Simulation summary

Calculations on AuSn2 in Fm-3m with r2SCAN yield a volume of 25 Å³ per atom. Experimentally, AuSn2 (Pbca) has a volume of 23.72 Å³/atom (diffraction).
With LDA, we obtain for IrRh2Al3 in C2/m (remark: doubtful: the average over energy may be far from the value at the Fermi level itself, and can even change the other way) a density of states within about 0.4 eV of the Fermi level of 0.289 states/eV per atom.
Calculations on CuInSSe in Pmm2 (-2.25% uniaxial deformation along [100]) with PBEsol yield a lowest optical phonon at the zone centre (negative if imaginary) of 53.16 cm⁻¹.
Calculations on Nb2VN3 in P-6m2 with PBE yield a lattice constant a of 2.901 Å, a lattice constant c of 8.413 Å, a density of 7.549 g/cm³ and a mean distance to the nearest neighbour of 2.169 Å.
With PBEsol, we obtain for GeO2 in C2/c (remark: doubtful) a hole mass (harmonic mean over directions) of 5.426 m_e.
Calculations on HfZrO4 in P-4m2 (-1.5% biaxial strain in the (001) plane) with PET-MAD-S 1.6 (machine-learned potential) yield a volume of 11 Å³ per atom.
With HSE06@PBE, we obtain for Ga2CS in R3m a theoretical smallest direct gap of 2.045 eV.
Calculations on Zr3GeO8 in I-42m ((001) in-plane biaxial strain of +0.8%) with PBEsol yield a volume of 11 Å³ per atom. In experiments on unstrained Zr3GeO8 (I-42m), the volume is 10.91 Å³/atom (diffraction).
With r²SCAN+rVV10, we obtain for ordered Mg0.5Cd0.5SnO2 in P4mm a hole mass (harmonic mean over directions) of 0.619 m_e.
With PW91, we obtain for CoCd2 in Fddd a net magnetic moment of 0.3 μB per atom.
With MACE-MPA-0 (machine-learned potential), we obtain for TiP2S6 in Fdd2 a formation energy of -0.6 eV per atom.
Calculations on CdPbSeTe in P3m1 with HSEsol yield a theoretical band gap of 1.2 eV.
With PET-MAD-S 1.6+D3(BJ) (machine-learned potential), we obtain for InS in R3m (remark: without LO-TO splitting) a highest zone-center phonon frequency of 304 cm⁻¹. As measured, InS (Pnnm) has a highest zone-centre phonon of 317.6 cm⁻¹ (single crystal, 300 K, Raman scattering).
Calculations on ordered InP0.25As0.75 in R3m (pressure: 2 GPa) with PBEsol yield a lattice constant a of 4.226 Å, a lattice constant c of 41.37 Å, a density of 5.567 g/cm³, a mean distance to the nearest neighbour of 2.575 Å, a shortest distance from In to its first shell of neighbours of 2.527 Å and a longest distance from In to its first shell of neighbours of 2.610 Å.
Calculations on Ti in Im-3m with rev-vdW-DF2 (remark: doubtful: the cell is unstable against strain in DFT) yield an elastic constant C11 of 98.32 GPa, an elastic constant C12 of 117.4 GPa and an elastic constant C44 of 36.80 GPa.
Calculations on an ultrathin sheet of ordered CdSe0.5Te0.5 with MACE-MPA-0 (machine-learned potential) yield a formation energy of -0.3 eV per atom.